Simulation summary

Li2TaNbO6 (space group C2/c) by PW91 -> directionally averaged hole effective mass (harmonic mean) 1.642 m₀
PtAg6CuAl8 (space group Pmmm) by DFT (LDA) -> density ρ 7.675 g cm⁻³, average nearest-neighbour interatomic distance 2.724 angstrom, lattice parameter a 2.851 angstrom, b-axis length 5.630 angstrom, c 15.12 angstrom, mean distance d_avg of the 8 nearest atoms from the Ag site 2.806 angstrom
molybdenum diselenide, 2D slab by DFT-PBE -> electron affinity (EA) 3.72 eV
W2MoSi6 (space group C2/m) by rev-vdW-DF2 -> average DOS within approximately ±0.2 eV of the Fermi level 0.087 states/eV per atom
yttrium(III) chloride, 2D slab, at the lattice parameters of InCl3 by DFT-PBEsol -> average nearest-neighbour interatomic distance 2.600 angstrom, height difference Δz between the highest and lowest atoms 3.042 angstrom, mean distance d_avg of the 6 nearest atoms from the Y site 2.600 angstrom
Cu2InAlO4 (copper indium aluminum oxide) (space group P-3m1), -1.6% (0001) biaxial strain by DFT-PBEsol -> atomic volume 11.5 Å3/atom
alpha-diselenium dibromide by DFT (LDA) -> electron band mass 0.65 m₀
Ni-Pt compound NiPt (space group P2) by LAK -> total magnetic moment per atom 0.64 μB per atom; vs experiment: Ni0.5Pt0.5 (alloy, Fm-3m): saturation moment per atom 0.22 μB (average moment per atom)
indium sesquioxide (space group P3_121) by MACE-MPA-0 (machine-learned potential) -> atomic volume 12.7 Å3/atom; vs experiment: In2O3 (R-3c): volume 12.61 Å³/atom (diffraction)
Cs2FeGaS4 (cesium iron gallium sulfide) (space group C2), -1.5% (001) biaxial strain by DFT (r2SCAN) -> total magnetic moment per atom 0.00 μB per atom
BaPbZr2O6 (space group P4/mmm), +0.8% uniaxial strain along [001] by DFT-PBEsol -> atomic volume 14.5 Å3/atom
sodium iron arsenide (space group P4/nmm), -2.4% (001) biaxial strain by DFT-PBEsol (remark: doubtful: the average over energy may be far from the value at the Fermi level itself, and can even change the other way) -> average DOS within approximately ±0.2 eV of the Fermi level 0.542 states/eV per atom
SnMoSe3S, 2D slab by DFT-PBEsol -> average nearest-neighbour interatomic distance 2.494 angstrom, height difference Δz between the highest and lowest atoms 3.380 angstrom, lattice parameter a 3.357 angstrom, b-axis length 6.480 angstrom, mean distance d_avg of the 6 nearest atoms from the Sn site 2.745 angstrom
Ru-Fe-Sn compound Ru2FeSn (space group Fm-3m) by DFT-PBE -> C11 280.4 GPa, C12 151.2 GPa, C44 101.9 GPa, Poisson's ratio ν_H in the Hill approximation 0.309, isotropic aggregate V_P 5.501 km s⁻¹, polycrystalline shear wave velocity 2.890 km s⁻¹
PbB2GeO6 (space group R-3), +3% (0001) biaxial strain, out-of-plane dimension fixed by DFT-PBE -> E_strain 20.92 meV atom⁻¹, direction-averaged in-plane stress σ_ip (positive for tension) 9.073 GPa
Sc2O2Te (space group I4/mmm), -1% [001] uniaxial strain by PET-OMAD-S (machine-learned potential) -> atomic volume 15.4 Å3/atom
Hf2AuAl3 (space group R-3m) by MACE-MPA-0 (machine-learned potential) -> atomic volume 17.5 Å3/atom
Sn4GeSeTe4 (space group R3m) by DFT (LDA) -> calculated minimum direct energy gap 0.335 eV
Mg2RuRhNi4C2 (space group I4/mmm) by DFT-PBEsol -> electronic density of states at the Fermi level N(E_F) 0.596 states/eV per atom
SrSe (space group Fm-3m), +3.6% shear strain between [001] and [110] by GW (G₀W₀@PBE) -> calculated energy band gap 3.29 eV; vs experiment: unstrained SrSe (NaCl structure, Fm-3m): band gap 3.81 eV (2 K, indirect, X-Gamma)
Heusler LiAg2In (space group Fm-3m) by PBE+D3(BJ) -> calculated energy band gap 0.00 eV
cubic lithium bismuthide by DFT-PBEsol -> bulk modulus B_0 30 GPa
MnSbO3 (space group C2/c), AFM stacking of FM (100) layers by DFT (r2SCAN) -> largest atomic spin magnetic moment 3.658 μ_B
CoPt3Si4 (space group Pm) by optB88-vdW -> average DOS within approximately ±0.2 eV of the Fermi level 0.283 states/eV per atom
Li2Al4PtNi (space group R-3m) by PET-OMat-S (machine-learned potential) (remark: without LO-TO splitting) -> maximum zone-center phonon frequency (no LO-TO splitting) 449 cm-1
Co-Ni-Cu-Al compound CoNi2CuAl4 (space group Pmmm) by PET-OMat-S (machine-learned potential) -> E_form -0.53 eV/atom
HfSSe (space group P2/m), +3% (100) biaxial strain by rev-vdW-DF2 (remark: without LO-TO splitting) -> maximum zone-center phonon frequency (no LO-TO splitting) 297 cm-1
titania (space group P6_222) by TPSS (remark: doubtful) -> directionally averaged hole effective mass (harmonic mean) 1.749 m₀; vs experiment: TiO2 (anatase, I41/amd): hole mass 0.8 m_e (298 K)
Mn2SSe (space group P3m1) by WC (remark: not the ground state; doubtful) -> average DOS within approximately ±0.2 eV of the Fermi level 0.407 states/eV per atom, spin polarization near the Fermi level -39.09 %
cubic barium tin oxide (space group Pm-3m), under 6 GPa pressure by rigid-ion Morse (force field) -> atomic volume 13.5 Å3/atom; vs experiment: BaSnO3 (Pm-3m) at ambient pressure: volume 13.87 Å³/atom (diffraction)
α-SnO (space group P4/nmm) by optB86b-vdW -> bulk modulus B_0 43 GPa; vs experiment: bulk modulus 35 GPa
ytterbium niobate (space group Cmmm) by MACE-MPA-0 (machine-learned potential) -> bulk modulus B_0 122 GPa